crystal	lab value	method	volume [Å³/atom]
rock salt hafnium(III) nitride	volume 11.53 Å³/atom (diffraction)	PBEsol	11.4